Simulation summary

DFT-r2SCAN gives monoclinic AgMgF5 (C2/c) a calculated bandgap energy of 1.75 eV.

DFT-HSE06 gives rhombohedral Bi2SF4 (R-3m) a calculated bandgap energy of 3.27 eV.

DFT-PBE predicts that tetragonal NbNi4Ga3 (P4/mmm) has a calculated bandgap energy of 0.00 eV.

evGW0 predicts that cubic Ca2Si (Fm-3m) has a calculated bandgap energy of 1.37 eV. When Ca2Si (Pnma) is measured, the band gap is 0.9 eV (298 K).

DFT-r2SCAN predicts that tetragonal LaCo2Se2 (I4/mmm) has a calculated bandgap energy of 0.00 eV.

DFT-HSE06 predicts that monoclinic Ba2BiTaO6 has a calculated bandgap energy of 3.53 eV. Measurements on Ba2BiTaO6 (R-3) find a band gap of 3.2 eV (film, 40 nm, optical absorption).

DFT-PBE predicts that rhombohedral CoCrS2 (R-3m) has a calculated bandgap energy of 0.00 eV.

BEEF-vdW predicts that monoclinic KAg2F7 (C2) has a calculated bandgap energy of 1.32 eV.

DFT-r2SCAN predicts that FeTc3O12 (R-3c) has a calculated bandgap energy of 2.21 eV.

DFT-HSE06 gives tetragonal Rb2MoBr6 (I4/mmm) a calculated bandgap energy of 1.21 eV.

DFT-r2SCAN predicts that monoclinic AgHgAuS2 (P21) (no spin) has a calculated bandgap energy of 0.86 eV.

DFT-r2SCAN predicts that hexagonal KCrO2 (P63/mmc) has a calculated bandgap energy of 2.89 eV.

r2SCAN+U gives Gd2Mo2O7 (I41/a) a calculated bandgap energy of 0.81 eV.

DFT-HSE06 gives KSn2IrS6 (P-31m) a calculated bandgap energy of 2.76 eV.

DFT-r2SCAN gives rhombohedral TiFeCoGe (R-3m) a calculated bandgap energy of 0.00 eV.

DFT-HSE06 predicts that monoclinic Ag3F2 (C2/m) has a calculated bandgap energy of 2.77 eV.

DFT-HSE06 predicts that cubic Cs2RbYF6 (Fm-3m) has a calculated bandgap energy of 8.42 eV.

DFT-HSE06 predicts that Cs3Sb (P63/mmc) has a calculated bandgap energy of 0.60 eV. In the lab, Cs3Sb (cubic) shows a band gap of 1.6 eV.

DFT-r2SCAN gives cubic K2Ba2S3 (I213) a calculated bandgap energy of 3.30 eV.

DFT-HSE06 predicts that tetragonal Ba2PbTiO6 (P4/mmm) has a calculated bandgap energy of 1.09 eV.

r2SCAN+rVV10 gives perovskite KNiF3 a calculated bandgap energy of 3.26 eV. In the lab, KNiF3 (Pm-3m) shows a band gap of 6.2 eV (cubic perovskite, approximate value).

DFT-HSE06 gives orthorhombic BiCuI4 (Imma) a calculated bandgap energy of 2.50 eV.

r2SCAN+rVV10 predicts that monoclinic Ba4CdZnP4 (P21) has a calculated bandgap energy of 0.94 eV.

DFT-HSE06 predicts that nitratine (NaNO3) (R-3c) has a calculated bandgap energy of 5.17 eV.